First-principles data

Calculations on orthorhombic CsCNS in Pnma, #62 with HSE06@PBE yield a calculated Eg of 5.40 eV.

Calculations on hexagonal VWP₂Cl₂ in P-6m2, #187 with LDA (remark: doubtful: the k-mesh, or the interpolation on it, may be too coarse) yield a D(E) averaged from about 0.2 eV below to about 0.2 eV above EF of 0.694 states/eV per atom.

Calculations on hexagonal MnCo in P-6m2, #187 (+1.5% uniaxial strain along [0001]) with LDA yield a D(E) averaged from about 0.2 eV below to about 0.2 eV above EF of 1.267 states/eV per atom, an average Fermi velocity of 3.298 10⁵ m/s, a total energy per atom referenced to zero strain of 3.736 meV per atom and a uniaxial stress σ (positive in tension) of 8.117 GPa.

With PBEsol, we obtain for cubic AgCd in Fd-3m, #227 a theoretical density of 10.04 g/cm³, a mean distance to the closest neighbouring atom of 2.871 Å, a length of lattice vector a of 6.631 Å and a mean distance between the silver site and the 8 closest atoms of 2.871 Å.

With WC, we obtain for wurtzite GaN (+1.2% biaxial strain in the (11-20) plane) (remark: doubtful: it includes the strain energy of another functional's geometry) a total energy per atom referenced to zero strain of 11.12 meV per atom.

Calculations on tetragonal YCrO₄ in I4₁/a, #88 (+1% biaxial strain in the (001) plane) with PBE yield a D(E) averaged from about 0.4 eV below to about 0.4 eV above EF of 0.340 states/eV per atom, a degree of spin polarisation around EF of 96.98 %, a highest spin moment of any atom of 0.765 μB, a total energy per atom referenced to zero strain of 1.804 meV per atom and a direction-averaged in-plane stress σip (positive for tension) of 2.556 GPa.

Calculations on tetragonal MnN in I-4m2, #119 (+1.5% biaxial strain in the (001) plane) with PBE yield a (001) out-of-plane strain of -1.980 %.

Calculations on γ-TiH in P4₂/mmc, #131 (at 10 GPa) with PBE yield a D(E) averaged from about 0.2 eV below to about 0.2 eV above EF of 0.558 states/eV per atom and an average Fermi velocity of 2.579 10⁵ m/s.

Calculations on monoclinic ZrSnSe₄ in P2/m, #10 with LDA yield a D(E) averaged from about 0.2 eV below to about 0.2 eV above EF of 0.275 states/eV per atom.

With PBEsol, we obtain for orthorhombic Co₂NiAl in Pmmm, #47 (on the lattice of Co2PtAl) a magnetic moment per atom of 0.74 μ_B/atom.

Calculations on hexagonal BNbC₂ in P6₃mc, #186 with PBE yield a V/N of 10.4 Å^3/atom.

With AM05, we obtain for trigonal MoZr₂N₃ in P-3m1, #164 a D(E) averaged from about 0.2 eV below to about 0.2 eV above EF of 0.516 states/eV per atom.

Calculations on Ta3CN2 in P-6m2 with LAK yield a D(E) averaged from about 0.4 eV below to about 0.4 eV above EF of 0.329 states/eV per atom.

With PBE, we obtain for a 2D form of HfZrS₄ (+0.75% biaxial strain in its plane) a total energy per atom referenced to zero strain of 1.315 meV per atom and an average in-plane stress (tensile positive) of 0.699 N/m.

With PBE, we obtain for cubic Ba₂TiSnO₆ in Fm-3m, #225 a heat of formation of -2.67 eV/atom.

Calculations on orthorhombic FeGeSi in Ima2, #46 with PET-OMat-S (machine-learned potential) yield a lowest zone-center optical phonon frequency (negative if imaginary) of 143.4 cm-1.

With GLLB-SC, we obtain for monoclinic GeSi₃O₈ in C2, #5 (-1.5% uniaxial strain along [010], other dimensions held) an electron band mass of 0.67 m_e.

Calculations on CaAgAs in P63/mmc with PET-OMat-S (machine-learned potential) yield a V/N of 22.9 Å^3/atom. When CaAgAs (P-62m) is measured, the volume is 21.32 Å³/atom (diffraction).

Calculations on B4N3As in Cm with PBE yield a V/N of 7.8 Å^3/atom.

With PET-MAD-S 1.6 (machine-learned potential), we obtain for trigonal MgGeN₂ in P3m1, #156 a lowest zone-center optical phonon frequency (negative if imaginary) of 172.2 cm-1.

With PBE, we obtain for alpha-Co₂Si (no spin) a V/N of 10.6 Å^3/atom. Experimentally, Co2Si (Pnma) has a volume of 10.89 Å³/atom (diffraction).

Calculations on trigonal Cu₂GaAlO₄ in P-3m1, #164 with GW (G₀W₀@PBE) yield a calculated Eg (direct) of 3.475 eV.

Calculations on monoclinic HfTiN₂ in C2/m, #12 (on the lattice of HfZrN2) with r2SCAN yield a mean distance to the closest neighbouring atom of 2.236 Å and a mean distance between the titanium site and the 6 closest atoms of 2.272 Å.

Calculations on K2TaNbO6 in P4mm (+1.5% uniaxial strain along [100], other dimensions held) with HSE06@PBE yield a calculated Eg (direct) of 4.206 eV.

With r2SCAN, we obtain for orthorhombic HfTi₇Si₈ in Fmmm, #69 (+3% biaxial strain in the (100) plane) a V/N of 15.3 Å^3/atom.

Calculations on cubic Mg₄ReN₄ in P-43m, #215 with PBE yield a magnetic moment per atom of 0.23 μ_B/atom.

With MACE-MPA-0 (machine-learned potential), we obtain for cubic Mg₇Zr in Fm-3m, #225 a G_VRH of 20.22 GPa, an isotropic Young's modulus in the Voigt–Reuss–Hill (VRH) scheme of 52.29 GPa, an elastic tensor component C11 of 52.32 GPa, an elastic tensor component C12 of 36.99 GPa, an elastic tensor component C44 of 37.80 GPa and a ν (Hill average) of 0.293.

Calculations on Ga5AlN6 in Cm (at 5 GPa) with rSCAN yield a calculated Eg of 2.84 eV.

With LAK, we obtain for rhombohedral Hf₂V₃N₅ in R-3m, #166 a D(E) averaged from about 0.2 eV below to about 0.2 eV above EF of 0.641 states/eV per atom.

Calculations on a 2D form of LiInCl₄ with PBE yield an E_vac − E_CBM of 4.57 eV.

With PET-OMat-S+D3(BJ) (machine-learned potential), we obtain for Mg2Cl3Br in P3m1 a heat of formation of -2.05 eV/atom.

Calculations on O3-NaScO₂ with GW (G₀W₀@PBE) yield a calculated Eg (direct) of 6.920 eV.